{"compound": "triclinic C₁₄H₈Fe₂N₆O₄S₄", "space_group": "P1̄", "measured": "a = 7.395, b = 8.274, c = 9.153 Å (single crystal, 273 K, single-crystal X-ray diffraction, on the paper's own axes)", "method": "HSE06+D3", "cell parameter a [angstrom]": 8.055, "b-axis lattice constant [angstrom]": 8.396, "c-axis length [angstrom]": 8.968, "mass per unit volume [g cm⁻³]": 1.861, "mean nearest-neighbour distance [angstrom]": 1.261, "shortest Fe–neighbor distance in the first coordination shell [angstrom]": 1.744}
{"compound": "hexagonal ZnGa₂GeO₆", "space_group": "P6̄m2", "method": "r²SCAN+D3(BJ)", "volume per atom [Å³ per atom]": 10.7}